DFT results

Within PBEsol on HSE06 bands + SOC, tetragonal GeSiC2 [P-4m2] (remark: doubtful) is found to have a mean mobility of electrons over crystal directions at 300 K of 1330 cm² V⁻¹ s⁻¹, an in-plane (basal) electron mobility at 300 K of 1001 cm² V⁻¹ s⁻¹, a μe,∥c (300 K) of 1987 cm² V⁻¹ s⁻¹, a directionally averaged hole mobility at 300 K of 376.8 cm² V⁻¹ s⁻¹, a mobility of holes parallel to the basal plane at T = 300 K of 379.3 cm² V⁻¹ s⁻¹ and a mobility of holes in the c direction at 300 K of 371.7 cm² V⁻¹ s⁻¹. As measured, unstrained ZnSe (F-43m) has a hole mobility of 50 cm²/(V s) (295 K, drift mobility, time of flight). As measured, unstrained ZnSe (sphalerite, F-43m) has an electron mobility of 540 cm²/(V s) (298 K). Within PBEsol on HSE06 bands + SOC, ZnSe (-2.4% (001) biaxial strain) is found to have a mean mobility of electrons over crystal directions at 300 K of 832.6 cm² V⁻¹ s⁻¹, a mean electron mobility in the plane of strain at 300 K of 834.0 cm² V⁻¹ s⁻¹, a μe,⊥(300 K) along the strain-plane normal of 830.0 cm² V⁻¹ s⁻¹, a directionally averaged hole mobility at 300 K of 117.0 cm² V⁻¹ s⁻¹, a μh (strain-plane average, 300 K) of 131.4 cm² V⁻¹ s⁻¹ and an out-of-plane hole mobility at 300 K (normal to the strain plane) of 87.97 cm² V⁻¹ s⁻¹.